DFT results

ordered GeSe0.25Te0.75 (Cm); PBEsol; V/N: 25.0 Å3/atom
SC16 gallium arsenide (Pa-3), +0.8% equibiaxial strain in (001); PET-OMat-S (machine-learned potential); V/N: 22.2 Å3/atom [expt.: unstrained GaAs (F-43m): volume 22.59 Å³/atom (diffraction)]
chromium dinitride (P63/mmc); B3LYP; V/N: 7.9 Å3/atom
antimony(III) telluride (R-3m); r2SCAN+D3(BJ); V/N: 31.5 Å3/atom
Ni6Al5Ge (Cmmm); r²SCAN; V/N: 11.8 Å3/atom
ordered GaTe0.5S0.5 (P4/mmm); r²SCAN; V/N: 21.8 Å3/atom
HfZrNb2Ga2 (I4mm); PET-MAD-S 1.6 (machine-learned potential); V/N: 18.8 Å3/atom
Y2Ni3ZnGe4 (P-4m2); r²SCAN; V/N: 16.2 Å3/atom
germanium-IV; PET-MAD-S 1.6 (machine-learned potential); V/N: 21.2 Å3/atom [expt.: Ge (Fd-3m): volume 22.63 Å³/atom (298 K, diffraction)]
Al2TeS4 (C2/m); r2SCAN+D3(BJ); V/N: 23.2 Å3/atom
Nb3MoRu2 (P4/mmm), +1% biaxial strain in the (001) plane; r²SCAN; V/N: 16.3 Å3/atom
BaPbScTiO6 (F-43m); MS-B86bl (remark: doubtful); V/N: 13.7 Å3/atom
GaBN2 (C2/m); rev-vdW-DF2; V/N: 11.4 Å3/atom
niobium arsenide (I41md), -2.25% uniaxial strain parallel to [110]; PET-OMat-S (machine-learned potential); V/N: 17.7 Å3/atom [expt.: unstrained NbAs (I41md): volume 17.39 Å³/atom (diffraction)]
Au3Bi (I4/mmm); r²SCAN; V/N: 20.4 Å3/atom
tin sesquisulfide (R-3); r2SCAN+rVV10; V/N: 25.0 Å3/atom [expt.: Sn2S3 (Pnma): volume 23.34 Å³/atom (diffraction)]
Rb2Cd2SbBi (P4mm); PET-MAD-S 1.6 (machine-learned potential); V/N: 35.2 Å3/atom
KHg4Bi3 (P4/mmm), -1.5% biaxial strain in the (001) plane; PET-OMat-S (machine-learned potential); V/N: 33.8 Å3/atom
YWF6 (Fm-3m), +0.5% equibiaxial strain in (001); CHGNet 0.3.0 (machine-learned potential); V/N: 20.3 Å3/atom
TaAg8 (I4/mmm), at 2 GPa; EAM (force field); V/N: 17.4 Å3/atom
HfSnS4 (C2/m), -3% equibiaxial strain in (100); r2SCAN+D3(BJ); V/N: 21.8 Å3/atom
PbGe3 (P-4m2), +1% equibiaxial strain in (110); PBEsol; V/N: 27.2 Å3/atom
silica (Cc), +1.5% equibiaxial strain in (001); PBEsol; V/N: 16.0 Å3/atom [expt.: unstrained SiO2 (Cc): volume 14.65 Å³/atom (diffraction)]
ordered ZrTe1.25S0.75 (Cm); rVV10; V/N: 28.8 Å3/atom